First-principles data

crystal; space group; system; theory; remark; result; observed
wurtzite LiBr; P6_3mc; -; r2SCAN; -; "hydrostatic piezoelectric coefficient 0.3 pC/N; least principal strain coefficient in a field along the polar axis -8.0 pC/N; largest piezoelectric shear coefficient 22.1 pC/N; largest coupling of a shear thickness vibration 8.8 %"; -
Nd7Mn9O28; Pm; temperature: 300; r2SCAN; -; "share of the heat-carrying phonons' scattering that is by four-phonon collisions at 300 K by the Boltzmann equation in r2SCAN 5.6 %; free path beyond which half of the heat is carried at 300 K by the Boltzmann equation in r2SCAN 58.1 nm"; -
Ir2MgO4; Fd-3m; temperature: 300; r2SCAN; -; "lattice thermal conductivity along c at 300 K by the Boltzmann equation in r2SCAN 34.74 W/(m K); rise in the lattice thermal conductivity in r2SCAN at 300 K with one isotope of each element 0.9 %"; -
Sn4O7; P4_2/m; -; r2SCAN; -; "shear modulus 67 GPa; Young's modulus 172 GPa"; -
GeS; R-3m; -; r2SCAN+rVV10; -; formation energy -0.27 eV per atom; GeS (orthorhombic, Pnma): formation enthalpy = -69 kJ/mol
Mg2As2Te2S3; P-3m1; -; r2SCAN+rVV10; -; net magnetic moment 0.00 μB per atom; -
(201)-oriented Ta6HfTeO20 surface; P-4m2; -; r2SCAN; may be polar; surface energy 1.28 J/m²; -
Ti2O2N; C2/m; -; r2SCAN; -; volume 10.6 Å³ per atom; -
Bi2CaO6; P-31m; -; AMSET without the carriers' screening of phonons (r2SCAN's bands fitted to HSE06's, with spin-orbit coupling); -; "mobility of electrons at 900 K by AMSET 10 cm²/(V s); peak power factor with electrons at 900 K by AMSET 2.4 μW/(cm K²); Seebeck coefficient with 10¹⁹ electrons per cm³ at 900 K by AMSET -308 μV/K; peak figure of merit with electrons at 900 K for an assumed lattice 0.18; mobility of electrons at 900 K by AMSET along the second-best axis 10 cm²/(V s); rate at which polar phonons scatter electrons in the pure crystal at 900 K 411.5 per ps"; -
monoclinic ZrO2; P2_1/c; -; r2SCAN; -; volume 11.8 Å³ per atom; volume = 11.72 Å³/atom (diffraction)
(120)-oriented PbSr3O4 surface; Fmm2; -; r2SCAN; -; surface energy 0.90 J/m²; -
Sr2FeMoO6; I4/m; -; r2SCAN, from the optical spectrum; -; plasma energy of the free electrons 2.86 eV; -
Ga3Fe13; Amm2; -; r2SCAN; -; "shear modulus 64 GPa; Young's modulus 168 GPa"; -
PdCa8; Fm-3m; -; r2SCAN; -; "density 1.99 g/cm³; energy above competing phases 15 meV/atom; cohesive energy 2.48 eV/atom; states at Fermi level 1.01 per eV per atom"; -
Mo6B5; Amm2; -; PBEsol; -; bulk modulus 314 GPa; -
MoPt2O4; R-3m; -; r2SCAN; -; bulk modulus 107 GPa; -
(0001)-oriented SnIn2 surface; P-3m1; -; r2SCAN+rVV10; -; surface energy 0.49 J/m²; -
CdAu6Y2; Immm; -; r2SCAN; -; volume 20.2 Å³ per atom; -
NbIrRbO6; Cm; -; r2SCAN; -; bulk modulus 102 GPa; -
(001)-oriented Cs7Cu7O16 surface; P-1; -; r2SCAN+U; -; surface energy 0.15 J/m²; -
Cu3Pt; Pm-3m; spin-orbit: if heavy; Ziman's formula (on r2SCAN's electron-phonon coupling, with PBEsol's spin-orbit correction); -; rise of the phonon-limited resistivity with temperature at 300 K in r2SCAN, with any correction for spin-orbit coupling 0.359 % per K; -
ZrAs; Fm-3m; spin-orbit: if heavy; r2SCAN; -; "logarithmic mean energy of the phonons that couple 12.5 meV; London penetration depth without defects in r2SCAN, with any correction for spin-orbit coupling 45 nm; coherence length without defects in r2SCAN, with any correction for spin-orbit coupling 72 nm; spread of the superconducting gap over the Fermi surface in r2SCAN, with any correction for spin-orbit coupling 68 %; product of λ and the phonons' mean square energy in r2SCAN, with any correction for spin-orbit coupling 196 meV²"; -
NO2F; Cc; -; HSE06; -; theoretical band gap 6.63 eV; -
(0001)-oriented Al3PtCo2 surface; P-3m1; -; r2SCAN; -; surface energy 2.29 J/m²; -
CoB; Pnma; -; r2SCAN, Reuss's bound at 300 K; -; Reuss bulk modulus at 300 K by r2SCAN 308.0 GPa; -
ordered Mg0.5Zn0.5S; P3m1; bands: hse06, direction: fastest, kelvin: 300, field: 100, length: 50; ensemble Monte Carlo (on r2SCAN's valleys corrected by HSE06); -; "maximum drift velocity of electrons 1.92 10⁷ cm/s; field at which electrons reach 90% of their maximum velocity 85 kV/cm; field at the electrons' peak velocity 110 kV/cm; fall of the electrons' velocity between the field of its maximum and twice that field 29 %; drift velocity of electrons at 100 kV/cm 1.88 10⁷ cm/s; mean energy of electrons at 100 kV/cm 0.234 eV"; -
SnZrO4; Cmmm; temperature: 300; r2SCAN; -; lattice thermal conductivity along c at 300 K by the Boltzmann equation in r2SCAN 39.65 W/(m K); -
Al4CuAs3TeSe; Imm2; temperature: 300, mass of: Se, mass: 127.6; Boltzmann equation in r2SCAN, with Se's mass set to 127.6; -; "share of the lattice thermal conductivity that is tunnelling between modes at 300 K by the Boltzmann equation in r2SCAN, with one element's mass changed 0.73 %; share of the heat-carrying phonons' scattering that is by four-phonon collisions at 300 K by the Boltzmann equation in r2SCAN, with one element's mass changed 16.9 %; free path beyond which half of the heat is carried at 300 K by the Boltzmann equation in r2SCAN, with one element's mass changed 67.5 nm; lattice thermal conductivity along a at 300 K by the Boltzmann equation in r2SCAN, with one element's mass changed 14.45 W/(m K); lattice thermal conductivity along b at 300 K by the Boltzmann equation in r2SCAN, with one element's mass changed 14.87 W/(m K); lattice thermal conductivity along c at 300 K by the Boltzmann equation in r2SCAN, with one element's mass changed 5.63 W/(m K)"; -
IrPTe; R3; -; HSE06; -; theoretical band gap 1.47 eV; -
UBiBaKO7; Imma; temperature: 900, bands: hse06, carriers: electrons, doping: 19; AMSET without the carriers' screening of phonons (r2SCAN's bands fitted to HSE06's, with spin-orbit coupling); -; "mobility of electrons at 900 K by AMSET 1 cm²/(V s); mobility of electrons at 900 K by AMSET along the second-best axis 0.0 cm²/(V s); share of polar phonons in the pure crystal's scattering of electrons at 900 K 95 %; rate at which polar phonons scatter electrons in the pure crystal at 900 K 1162.9 per ps; mobility with 10¹⁹ electrons per cm³ at 900 K by AMSET 1 cm²/(V s); conductivity with 10¹⁹ electrons per cm³ at 900 K by AMSET 1 S/cm"; -
AgSi2As3; Cmc2_1; -; HSE06+D3; -; formation energy 0.00 eV per atom; -
(411)-oriented VTl3Se4 surface; I-43m; -; r2SCAN; perhaps lowered by a distortion; surface energy 0.21 J/m²; -